{"formula": "ordered AlSBr0.25Cl0.25I0.5", "sg": "P1", "xc": "PBEsol+D3(BJ)", "remark": "doubtful: it includes the strain energy of another functional's geometry", "E_f [eV per atom]": -1.3}
{"formula": "La2Mo4O15", "sg": "P2_1/c", "xc": "GGA-PBEsol", "remark": "without LO-TO splitting", "highest phonon wavenumber at q = 0 (without LO–TO splitting) [1/cm]": 986}
{"formula": "Ti2ZrSe2Te4", "sg": "P3m1", "case": "biaxially strained by +1.6% in the (0001) plane", "xc": "r2SCAN+rVV10", "mean density of states in a window of roughly ±0.2 eV centred on EF [states/eV per atom]": 0.541, "strain-induced change in total energy [meV atom⁻¹]": 4.994, "direction-averaged in-plane stress σip (positive for tension) [GPa]": 1.775}
{"formula": "HgSc2Zr", "sg": "P4/mmm", "xc": "r2SCAN meta-GGA", "D_calc [g/cm^3]": 6.985, "⟨dNN⟩ [Å]": 3.085, "lattice parameter a [Å]": 3.315, "cell parameter along the c axis [Å]": 8.256, "average Hg-site bond length (12 nearest neighbors) [Å]": 3.136}
{"formula": "Ca2AgBiTe4", "sg": "P2/m", "xc": "AM05", "remark": "doubtful", "average electron effective mass [m0]": 0.18}
{"formula": "C14H18Br2I2N2", "sg": "P-1", "xc": "HSE06 hybrid DFT", "computed min. direct gap [eV]": 3.568}
{"formula": "tetragonal SrSnO3", "sg": "I4/mcm", "case": "pressurized to 1.5 GPa", "xc": "r2SCAN meta-GGA", "atomic volume [Å3/atom]": 13, "experiment": "SrSnO3 (Pnma) at ambient pressure: volume = 13.07 Å³/atom (diffraction)"}
{"formula": "MoPd3Rh5", "sg": "Imm2", "xc": "HSE06 hybrid DFT", "computed Eg [eV]": 0.0}